Computed values

[r²SCAN] O3-potassium chromium disulfide, magnetic moments reversed on every other (10-10) plane: net magnetization = 0.00 μB per atom
[GGA-PBE] tetragonal Hf3CrC2N2 in P4mm, under biaxial strain of -1% in the (001) plane: net magnetization = 0.34 μB per atom
[WC] orthorhombic Cu2MnSn in Cmcm, under biaxial strain of -1.5% in the (100) plane: net magnetization = 0.88 μB per atom; vs experimental value: unstrained Cu2MnSn (Fm-3m): saturation moment per atom 1.02 μB
[rSCAN] CeGa2 in P6/mmm: net magnetization = 0.20 μB per atom; vs experimental value: saturation moment per atom 0.4667 μB
[PBE+U] monoclinic CdMnSiO5 in C2/c: net magnetization = 0.38 μB per atom
[GGA-PBE] AgRu in P-6m2: net magnetization = 0.25 μB per atom
[PBE+U] hexagonal CsK2Mn2F9 in P-62c: net magnetization = 0.57 μB per atom
[GGA-PBEsol] cubic ScHfFe4 in F-43m: net magnetization = 0.95 μB per atom